Computed values

With WC, we obtain for B2 MgY a volume of 26.6 Å³ per atom. As measured, it has a volume of 27.20 Å³/atom (diffraction). Calculations on RbSnBr$_{3}$ [Pm-3m, no. 221] with DFT (LDA) yield a volume of 36.8 Å³ per atom. With PET-MAD-S 1.6 (machine-learned potential), we obtain for rock-salt LaN a volume of 17.9 Å³ per atom. Measurements on LaN (Fm-3m) find a volume of 18.30 Å³/atom (diffraction). With DFT-PBEsol, we obtain for La$_{3}$FeAl$_{2}$O$_{9}$ [P4/mmm, no. 123] (-1.2% (001) biaxial strain) a volume of 10.7 Å³ per atom. Calculations on AgCu2In [F-43m] with DFT-r2SCAN yield a volume of 15.4 Å³ per atom. Calculations on NiAs-type NiTe (+1% (0001) biaxial strain) with vdW-DF-cx yield a volume of 18.2 Å³ per atom. As measured, unstrained NiTe (P63/mmc) has a volume of 18.15 Å³/atom (diffraction). With PET-OMAD-S (machine-learned potential), we obtain for stannite Cu$_{2}$CdSnTe$_{4}$ (P = 0.5 GPa) a volume of 29.3 Å³ per atom. With DFT-r2SCAN, we obtain for ordered ZnS$_{0.5}$Se$_{0.5}$ [P3m1, no. 156] a volume of 21.1 Å³ per atom. Calculations on Li$_{4}$CS$_{6}$O [P31m, no. 157] with MACE-MPA-0 (machine-learned potential) yield a volume of 16.7 Å³ per atom. Calculations on ordered Sn$_{0.5}$Ge$_{0.5}$ [I-4m2, no. 119] (+0.5% (110) biaxial strain) with DFT-PBE yield a volume of 23.9 Å³ per atom. Calculations on α-quartz SiO$_{2}$ (+2% (0001) biaxial strain) with BKS (force field) yield a volume of 13.2 Å³ per atom. Experimentally, unstrained SiO2 (P3221) has a volume of 12.58 Å³/atom (298 K, diffraction). Calculations on AuC$_{6}$ [P6/mmm, no. 191] (P = 6 GPa) with PET-OMAD-S (machine-learned potential) yield a volume of 10.6 Å³ per atom. Calculations on V$_{2}$CoIrSi$_{8}$ [R3m, no. 160] with DFT-PBEsol yield a volume of 14.3 Å³ per atom. With PET-OMat-S (machine-learned potential), we obtain for SnSi7 [P-43m] (+1% uniaxial strain along [110]) a volume of 22.2 Å³ per atom. With DFT-PBEsol, we obtain for Ta5NbN6 [Cm] (+1% uniaxial strain along [100]) a volume of 11.3 Å³ per atom. Calculations on W2MoReS8 [P-6m2] with rev-vdW-DF2 yield a volume of 17.9 Å³ per atom. Calculations on B$_{2}$NP [Cm, no. 8] (+1.2% axial strain in the [001] direction) with r2SCAN+rVV10 yield a volume of 9.7 Å³ per atom. With DFT-PBEsol, we obtain for NiHgAl$_{4}$ [R-3m, no. 166] (-2% (0001) biaxial strain) a volume of 17.1 Å³ per atom. With PET-OMat-S (machine-learned potential), we obtain for monoclinic PbGe3SeSTe2 [No. 6] a volume of 27.5 Å³ per atom. With DFT-r2SCAN, we obtain for Hf$_{2}$TiVN$_{4}$ [P4mm, no. 99] (-3.6% axial strain in the [100] direction) a volume of 10.3 Å³ per atom. Calculations on W4AlN5 [I4/m] (at 3 GPa) with DFT-r2SCAN yield a volume of 9.8 Å³ per atom. With DFT-PBE, we obtain for AgCo$_{2}$Al$_{6}$ [P4/mmm, no. 123] (P = 4 GPa) a volume of 15.8 Å³ per atom. With SevenNet-0 (machine-learned potential), we obtain for ordered Sc$_{0.375}$Al$_{0.625}$N [Pm, no. 6] a volume of 12.0 Å³ per atom. With PET-MAD-S 1.6 (machine-learned potential), we obtain for Cd$_{5}$Ga$_{3}$ [Pmmm, no. 47] (+3% (010) biaxial strain) a volume of 20.9 Å³ per atom. Calculations on Fe2TeO6 [P42/mnm] (no spin) with DFT-PBEsol yield a volume of 9.7 Å³ per atom. In the lab, Fe2TeO6 (P42/mnm) shows a volume of 10.71 Å³/atom (diffraction). Calculations on InCu3O2 [Pmma] with SevenNet-0 (machine-learned potential) yield a volume of 14.9 Å³ per atom. Calculations on Sn2S2SeTe [P3m1] with PBE+D3 yield a volume of 26.3 Å³ per atom. Calculations on Ge$_{2}$SnN$_{4}$ [R3m, no. 160] with DFT-PBEsol yield a volume of 11.1 Å³ per atom. Calculations on PdNiSn$_{8}$ [C222, no. 21] with DFT-PBEsol yield a volume of 22.9 Å³ per atom. With rigid-ion Morse (force field), we obtain for Al$_{2}$O$_{3}$ [R3m, no. 160] (+1.5% (0001) biaxial strain) a volume of 8.9 Å³ per atom. In the lab, unstrained Al2O3 (R-3c) shows a volume of 8.50 Å³/atom (diffraction). Calculations on InVC2 [P63mc] with DFT-PBEsol yield a volume of 13.6 Å³ per atom. Calculations on TaNbN2 [Pmm2] with DFT-r2SCAN yield a volume of 10.8 Å³ per atom.